mercury zinc sulfide HgZn2S3 [P3m1], Se_S defect (site 5 of 6), 1/18 substitution
functional: vdW-DF2
remark: doubtful: it includes the strain energy of another functional's geometry
substitution energy: 0.71 eV

niobium molybdenum tungsten sulfide NbMoWS6 [P1], nanosheet, 1L nanosheet
functional: PBEsol
density of states within about 0.2 eV of the Fermi level: 0.412 states/eV per atom

L12 LiAu3(111) surface, 9.2 Å thick film
functional: MS2
remark: doubtful
density of states within about 0.2 eV of the Fermi level: 0.286 states/eV per atom

anti-K2NiF4-type Ca4Bi2O
functional: MACE-MPA-0 (machine-learned potential)
volume: 27.4 Å³/atom

hafnium zirconium nitride HfZrN2 [P-6m2], (11-20) surface plane, 9.4 Å thick film
functional: RPBE
work function: 3.71 eV

zirconium platinum silicide ZrPtSi [F-43m], (110) surface plane, 6.4 Å thick film
functional: PBEsol
surface energy: 2.19 J/m2

Ga4Se3S [P3m1], neutral Va_Ga defect (site 3 of 4), simulation box of 32 atoms
functional: PBE+D4
remark: doubtful: the moment doesn't fit the electron count, so bands are partly filled on this k-mesh
net spin moment of the cell: 0.555 μB
largest spin moment on one atom: 0.060 μB

face-centered cubic Ti(110) surface, 12.9 Å thick film
functional: r2SCAN
work function: 3.30 eV
experimental value: Ti (P63/mmc): work function = 4.33 eV

intermetallic WAl5(10-10) surface [P6_322], 12.8 Å thick film
functional: PBE
work function: 4.11 eV

HfTiNb4Mn2P4 [Pm]
functional: RPBE
density of states within about 0.4 eV of the Fermi level: 0.583 states/eV per atom
spin polarisation near the Fermi level: 1.16 %
largest spin moment on one atom: 1.909 μB

potassium niobium oxide K3NbO8 [I-42m]
functional: HSE06@PBE
theoretical widest gap near the Fermi level: 5.158 eV
theoretical gap between filled and empty levels: 5.158 eV

Ni2PAs [P-6m2], (11-20) surface, 5.2 Å film
functional: LDA
surface energy: 1.51 J/m2

indium gallium oxide InGaO3 [R32]
functional: PBE
shear modulus (Hill average): 68.66 GPa
Young's modulus (Hill average): 181.8 GPa
elastic constant C11: 295.6 GPa
elastic constant C12: 150.1 GPa
elastic constant C13: 106.3 GPa
elastic constant C33: 245.1 GPa

bct In(100) surface, 16.8 Å thick film
functional: r2SCAN+SOC
density of states within about 0.2 eV of the Fermi level: 0.379 states/eV per atom

magnesium silver copper arsenide Mg2AgCuAs2 [P-4m2], Pb_As defect, 1/8 substitution
functional: PBE
density of states within about 0.4 eV of the Fermi level: 0.170 states/eV per atom

zirconium titanium oxide ZrTi3O8 [Cmmm], neutral Zr_Ti defect (site 2 of 2), 24-atom simulation cell, with respect to the elemental phases
functional: MACE-MPA-0+D3(BJ) (machine-learned potential)
defect formation energy: -0.66 eV

NiAs-type MgTe(10-10) surface, 7.2 Å thick film
functional: PBEsol
electron affinity: 4.08 eV

InBNAs [R3m]
functional: PBEsol
volume: 14.8 Å³/atom

potassium gold germanide K3AuGe4 [Pmmn], neutral Au_Ge defect (site 2 of 2), simulation box of 32 atoms
functional: r2SCAN
mean outward shift of the defect site's first shell of neighbours: -0.006 Å
largest shift of a host atom: 0.257 Å

h-MgO [P6_3/mmc], neutral Va_Mg defect, 32-atom simulation cell, O-rich chemical potentials
functional: SevenNet-0 (machine-learned potential)
defect formation energy: 2.42 eV

WMoSSe3 [P3m1], neutral Mo_W defect, 24-atom simulation cell, with respect to the elemental phases
functional: SevenNet-0 (machine-learned potential)
remark: doubtful: it includes the strain energy of another functional's geometry
defect formation energy: -0.28 eV

sodium thallium oxide NaTlO2 [R-3m], In_Tl defect, 1/7 substitution
functional: PBE
remark: doubtful: it includes the strain energy of another functional's geometry
substitution energy: -2.24 eV

WVSe2Te2 [P-6m2], Sb_Se defect, 1/8 substitution
functional: LDA
remark: doubtful: it includes the strain energy of another functional's geometry
substitution energy: 1.87 eV

intermetallic Fe2CoNi [Pmmm]
functional: PBE
volume: 11.3 Å³/atom